First-principles data

- BiN9 (R-3, rhombohedral): rev-vdW-DF2 hole effective mass (harmonic mean over directions) 2.880 m0
- CO2 (Pnma, orthorhombic), 2 GPa: DFT-r2SCAN calculated Eg^dir 7.452 eV
- InAuPd4 (C2/m, monoclinic): DFT-PBEsol formation energy per atom -0.32 eV atom⁻¹
- ZnCoLa (P-62m, hexagonal): SevenNet-0 (machine-learned potential) formation energy per atom -0.22 eV atom⁻¹
- Cs4SrCaMg2Bi4 (Fmm2): SevenNet-0 (machine-learned potential) average volume per atom 44.0 Å³ per atom
- HgSnSe2 (I-42d, tetragonal): DFT-PBEsol (remark: doubtful: the gap is so narrow that the bands may be inverted) electron band mass 0.34 m0
- CoTaSi (F-43m, cubic): N12-SX calculated band-gap energy 1.82 eV
- In2Sr4C (I41/amd, tetragonal): BLYP electronic density of states near the Fermi level (within about 0.4 eV) 0.948 states/eV per atom
- C20H16Br2 (P-1, triclinic), 1.5 GPa: r2SCAN+D4 average volume per atom 9.4 Å³ per atom; vs experimental value: C20H16Br2 (P-1) at ambient pressure: volume = 10.60 Å³/atom (133 K, diffraction)
- thiourea phase V (CH4N2S), 8 GPa: r2SCAN+D4 electron band mass 1.15 m0
- LiGeNO (Pmmn, orthorhombic), at the lattice parameters of LiSnNO: DFT-PBEsol calculated Eg^dir 0.790 eV
- GeSb2Te4 (I-4m2): PBE0-1/3 (remark: doubtful) calculated Eg^dir 1.085 eV